DFT results

We ran r²SCAN on ordered CdS0.8Se0.2 (I4/m) (+2% uniaxial strain parallel to [001]) and found that its unit-cell edge length a is 8.659 Å, its c-axis length is 5.622 Å, its theoretical density is 6.060 g/cm3, its avg. NN distance rNN is 2.694 Å, its shortest S–neighbor distance in the first coordination shell is 2.673 Å and its distance from S to its farthest first-shell neighbor is 2.812 Å.
When Mg3Y3AuSi2 (P-62m) is calculated with HSE06, the D(E) averaged from about 0.2 eV below to about 0.2 eV above EF is 0.153 states/eV per atom.
When CsTlNaYCl6 (F-43m) is calculated with optB88-vdW, the electron effective mass m* is 0.62 m_0.
When Os4IrCoSi2 (P-4m2) (cell parameters taken from Mo4IrCoSi2) is calculated with r²SCAN, the D(E) averaged from about 0.2 eV below to about 0.2 eV above EF is 0.871 states/eV per atom, the spin polarization near EF is 2.79 % and the largest single-site spin moment (m_max) is 2.015 Bohr magnetons.
When ordered Ge0.6Sn0.4Se0.2Te0.8 (Cm) is calculated with PET-OMat-S (machine-learned potential) (remark: without LO-TO splitting), the highest phonon wavenumber at q = 0 (without LO–TO splitting) is 175 cm-1.
We ran rev-vdW-DF2 on CH3Cl (P21/c) (pressure: 4 GPa) and found that its calculated lowest direct band-gap energy E_dir is 5.073 eV.
We ran LDA on Fe5Co4Pt (P4/mmm) (+1.2% uniaxial strain parallel to [001]) and found that its net magnetization is 2.1 Bohr magnetons per atom.
We ran HSE06 on YLuIn2O6 (P-3m1) and found that its theoretical density is 7.005 g/cm3, its avg. NN distance rNN is 2.142 Å, its unit-cell edge length a is 3.610 Å, its c-axis length is 12.38 Å and its avg. NN distance at the In site (5 neighbors) is 2.098 Å.
We ran HSE06+D3 on SeO2 (Pmc21) (pressure: 4 GPa) and found that its distance from O to its farthest first-shell neighbor is 1.784 Å and its relative volume change is -13.16 %.
We ran GW (G0W0@HSE06) on In2Al4As5P (P3m1) and found that its calculated lowest direct band-gap energy E_dir is 2.037 eV.
When Sr3Ga2O6 (R-3c) is calculated with r²SCAN, the shear modulus (VRH average) is 28.68 GPa, the modulus of elasticity (Hill average) is 76.35 GPa, the elastic modulus C11 is 149.2 GPa, the elastic modulus C12 is 86.20 GPa and the elastic modulus C13 is 35.40 GPa.
We ran HSE06 on TlRbLa2O4 (P-6m2) (cell parameters taken from CsRbLa2O4) and found that its calculated lowest direct band-gap energy E_dir is 2.964 eV.
We ran r²SCAN on ordered Pt2Ge0.5Si0.5 (P4/mmm) and found that its D(E) averaged from about 0.2 eV below to about 0.2 eV above EF is 0.252 states/eV per atom.
When ordered AlAs0.75Sb0.25 (R3m) (+2% uniaxial strain parallel to [0001]) is calculated with HSE06, the unit-cell edge length a is 4.083 Å, the c-axis length is 41.06 Å, the theoretical density is 3.820 g/cm3, the avg. NN distance rNN is 2.502 Å, the shortest As–neighbor distance in the first coordination shell is 2.484 Å and the distance from As to its farthest first-shell neighbor is 2.496 Å.
We ran HSE06 on rhombohedral Ba2BiSbO6 (ε_biax = -0.5% in the (0001) plane) and found that its atomic volume is 16 Å3/atom. Measurements on unstrained Ba2BiSbO6 (R-3) find a volume of 15.66 Å³/atom (diffraction).
When Mn2Ru5Co (P3m1) is calculated with SevenNet-l3i5 (machine-learned potential), the wavenumber of the lowest-lying optical phonon at the Brillouin zone centre (negative if imaginary) is 40.62 cm-1.
When ZrCo6Si6 (P6/mmm) (+1.12% shear deformation between [1-100] and [0001]) is calculated with GFN1-xTB (tight binding), the ΔE vs. the undeformed cell is 0.389 meV/atom and the shear stress σs is 0.860 GPa.
When AlP (P63/mmc) is calculated with LDA, the ΔEf is -0.4 eV per atom. In the lab, AlP (F-43m) shows a formation enthalpy of -39.8 kcal/mol (298 K).
When CdGeCl6 (R-3) is calculated with mBEEF, the atomic volume is 24 Å3/atom.
We ran PBEsol on MgBeSi2P4 (I-4) (remark: doubtful) and found that its static dielectric constant κ is 11.
When SrZrTeO6 (P312) (at 6 GPa) is calculated with PBEsol (remark: doubtful), the directionally averaged hole effective mass (harmonic mean) is 6.399 m_0.
When Au4CuBi4 (I-42m) is calculated with r2SCAN+D3(BJ)+SOC, the D(E) averaged from about 0.2 eV below to about 0.2 eV above EF is 0.441 states/eV per atom.
We ran BEEF-vdW on LiAc2OsSe6 (Fm-3m) and found that its atomic volume is 25 Å3/atom.
We ran AM05 on K2CdSnBr6 (R3) and found that its wavenumber of the lowest-lying optical phonon at the Brillouin zone centre (negative if imaginary) is 32.50 cm-1.